With HSE12, we obtain for Ni<sub>5</sub>Pt<sub>7</sub> (Pmm2) a net spin moment of 0.6 μB/atom.
With PBEsol, we obtain for BiLu<sub>4</sub>SbS<sub>4</sub> (P4/mmm) (remark: doubtful) a density of states within about 0.2 eV of the Fermi energy of 0.522 states/eV per atom.
Calculations on SnW2S8 (P-3m1) with rev-vdW-DF2 yield a density of states within about 0.4 eV of the Fermi energy of 0.555 states/eV per atom.
Calculations on La2Cu6In (P-3m1) with r²SCAN yield a density of 7.774 g/cm^3, an average nearest-neighbor distance ⟨d<sub>NN</sub>⟩ of 2.658 angstrom, a lattice constant a of 5.738 angstrom, a cell parameter along the c axis of 5.797 angstrom and a mean distance between the indium site and the 6 closest atoms of 2.773 angstrom.
With HSE06, we obtain for YSH (P-6m2) a calculated E<sub>gap</sub> of 2.4 eV.
With TASK, we obtain for Sn<sub>2</sub>CdMgO<sub>4</sub> (Pmm2) (remark: doubtful) a hole conductivity effective mass (directional harmonic mean) of 1.307 m0.
Calculations on CuAu<sub>3</sub> (I4/mmm) with vdW-DF yield a density of states within about 0.2 eV of the Fermi energy of 0.290 states/eV per atom, a mean magnitude of the group velocity on the Fermi surface of 11.70 10⁵ m/s, a C<sub>11</sub> of 116.2 GPa, a C<sub>12</sub> of 118.2 GPa, a C<sub>13</sub> of 106.1 GPa and a C<sub>33</sub> of 130.6 GPa.
Calculations on BaB<sub>2</sub>O<sub>4</sub> (R3c) (+2% uniaxial strain along [0001]) with HSE06 yield a calculated E<sub>gap</sub> of 6.5 eV. In the lab, unstrained BaB2O4 (β, R3c) shows a band gap of 6.24 eV (single crystal, 298 K, indirect, optical absorption edge).
Calculations on InZn<sub>2</sub>Sb<sub>2</sub> (Fmm2) with LDA (remark: doubtful: it includes the strain energy of another functional's geometry) yield a ΔE relative to P-3m1 of 46.18 meV/atom.
Calculations on Li<sub>2</sub>GeCl<sub>4</sub> (I4/mmm) with rev-vdW-DF2 yield a hole conductivity effective mass (directional harmonic mean) of 0.214 m0.
Calculations on HfPdAu6 (C2) with HSE06 (remark: doubtful: it includes the strain energy of another functional's geometry) yield an energy per atom referenced to the C2/m-ordered phase with 50% unlike pairs of 8.053 meV/atom.
Calculations on C<sub>7</sub>H<sub>4</sub>Cl<sub>2</sub>O (P2<sub>1</sub>) (+3% biaxial strain in the (001) plane, other dimensions held) with HISS yield a calculated E<sub>gap</sub> of 4.3 eV.
Calculations on Al<sub>7</sub>Ti<sub>3</sub> (C2/m) (-3.6% biaxial strain in the (001) plane, other dimensions held) with PBEsol yield a density of states within about 0.2 eV of the Fermi energy of 0.457 states/eV per atom, a strain energy of 40.56 meV/atom and an average in-plane normal stress (+ tensile, − compressive) of -12.03 GPa.
Calculations on NaSrRhF6 (P312, No. 149) with r²SCAN yield a heat of formation of -2.9 eV per atom.
Calculations on HgCd<sub>6</sub>Se<sub>7</sub> (R3m) with SG4 (remark: doubtful: it includes the strain energy of another functional's geometry) yield a heat of formation of -0.5 eV per atom.
Calculations on SbInO<sub>3</sub> (Pnma) with GW (G0W0 from r²SCAN) yield a calculated min. direct gap of 3.059 eV.
With rev-vdW-DF2, we obtain for Se<sub>2</sub>Cl (C2/m) a lattice constant a of 12.60 angstrom, a lattice constant b of 3.599 angstrom, a cell parameter along the c axis of 7.602 angstrom, a density of 4.188 g/cm^3, an average nearest-neighbor distance ⟨d<sub>NN</sub>⟩ of 2.557 angstrom and a lattice parameter β (conventional cell) of 117.2 °.
Calculations on Cd<sub>2</sub>PbSeTe<sub>2</sub> (Cm) with OFR2 yield a m<sub>e</sub>* of 0.35 m0.
Calculations on Cu<sub>4</sub>Ge<sub>2</sub>Se<sub>3</sub>S<sub>3</sub> (Pm) with PET-OMAD-S (machine-learned potential) (remark: without LO-TO splitting) yield an ω<sub>max</sub>(Γ) of 349 cm^-1.
Calculations on Ruddlesden–Popper Sr3Ti2O7 (I4/mmm) (-3% biaxial strain in the (110) plane) with rigid-ion Morse (force field) yield a V/N of 13 Å^3/atom. Experiment gives unstrained Sr3Ti2O7 (I4/mmm) a volume of 12.92 Å³/atom (diffraction).
Calculations on hexagonal WC (+0.75% biaxial strain in the (11-20) plane) with r²SCAN+SOC yield a density of states within about 0.2 eV of the Fermi energy of 0.129 states/eV per atom, a strain energy of 3.363 meV/atom and an average in-plane normal stress (+ tensile, − compressive) of 6.827 GPa.
Calculations on Ca<sub>2</sub>SrTe<sub>3</sub> (P-3m1) with HSE06 yield a photon energy at which the absorption coefficient reaches 10 μm⁻¹ of 3.476 eV, a reflectance (589 nm) of 18.74 %, a refractive index at 589 nm of 2.526, an imaginary refractive index (589 nm) of 0.000, a refractive index at 193 nm of 2.003 and an imaginary refractive index (193 nm) of 2.049.
With r²SCAN, we obtain for GaIn<sub>3</sub>Se<sub>3</sub>S (R3m) a hole conductivity effective mass (directional harmonic mean) of 0.268 m0.
With OFR2, we obtain for AlGa<sub>5</sub>YN<sub>7</sub> (R3m) a calculated E<sub>gap</sub> of 0.7 eV.